{"formula": "SrN₂O₆", "sg": "#205", "xc": "vdW-DF3-opt2", "V/N [Å³/atom]": 13, "experiment": "volume 13.29 Å³/atom (173 K, diffraction)"}
{"formula": "spinel Cr₂CdS₄", "xc": "rVV10", "V/N [Å³/atom]": 20, "experiment": "volume 19.05 Å³/atom (diffraction)"}